Calculated properties

In the lab, AlN (phase not stated) shows a thermal conductivity of 254 W/(m K) (ceramic, 293 K, sintered with Y2O3 24 h at 1900 C, no grain boundary phase left, 0.04 wt% O, laser flash). r2SCAN gives B1 AlN (temperature: 300, grain: 20) a lattice thermal conductivity along c at 300 K by the Boltzmann equation in r2SCAN of 75.39 W/(m K).

r²SCAN+rVV10 gives In2Te4S (P-1) (temperature: 300) a lattice thermal conductivity along c at 300 K by the Boltzmann equation in r2SCAN of 0.77 W/(m K).

r2SCAN gives chalcopyrite MgSiP2 (temperature: 300) a lattice thermal conductivity along c at 300 K by the Boltzmann equation in r2SCAN of 26.03 W/(m K).

r2SCAN predicts that Ga2In6Sr3BaGe15 (R3) (temperature: 300) has a lattice thermal conductivity along c at 300 K by the Boltzmann equation in r2SCAN of 0.28 W/(m K).

r2SCAN gives Zr15Mg4O34 (P-1) (temperature: 300) a lattice thermal conductivity along c at 300 K by the Boltzmann equation in r2SCAN of 1.84 W/(m K).

r2SCAN gives In2AgRbTe4 (C2/c) (temperature: 300) a lattice thermal conductivity along c at 300 K by the Boltzmann equation in r2SCAN of 0.22 W/(m K).

r2SCAN gives ScAlTeO6 (P312) (temperature: 300) a lattice thermal conductivity along c at 300 K by the Boltzmann equation in r2SCAN of 11.59 W/(m K).

r2SCAN predicts that NiK2F6 (R-3m) (temperature: 300) has a lattice thermal conductivity along c at 300 K by the Boltzmann equation in r2SCAN of 0.65 W/(m K).

r²SCAN+rVV10 gives Sn3Ge4Si (I-42m) (temperature: 300) a lattice thermal conductivity along c at 300 K by the Boltzmann equation in r2SCAN of 21.98 W/(m K).

r2SCAN gives orthorhombic YF3 (Pnma) (temperature: 300) a lattice thermal conductivity along c at 300 K by the Boltzmann equation in r2SCAN of 3.10 W/(m K).

r2SCAN gives YAlB2O6 (R-3) (temperature: 300) a lattice thermal conductivity along c at 300 K by the Boltzmann equation in r2SCAN of 9.87 W/(m K).

Measurements on AlLiO2 (P41212) find a thermal conductivity of 13.5 W/(m K) (300 K, experimental value quoted from Ortiz et al.). r2SCAN gives AlLiO2 (P-4m2) (temperature: 300, grain: 20) a lattice thermal conductivity along c at 300 K by the Boltzmann equation in r2SCAN of 31.36 W/(m K).

r²SCAN+rVV10 gives AlBa2KTe4 (Pnma) (temperature: 300) a lattice thermal conductivity along c at 300 K by the Boltzmann equation in r2SCAN of 0.33 W/(m K).

r2SCAN gives Ac2O2S (P-3m1) (temperature: 300) a lattice thermal conductivity along c at 300 K by the Boltzmann equation in r2SCAN of 8.63 W/(m K).

r2SCAN predicts that Ta2BeSiO8 (I-4m2) (temperature: 300) has a lattice thermal conductivity along c at 300 K by the Boltzmann equation in r2SCAN of 12.55 W/(m K).

Experimentally, As2S3 (amorphous) has a thermal conductivity of 0.17 W/(m K) (300 K). r²SCAN+rVV10 predicts that orpiment (As2S3) (P2_1/c) (temperature: 300) has a lattice thermal conductivity along c at 300 K by the Boltzmann equation in r2SCAN of 5.72 W/(m K).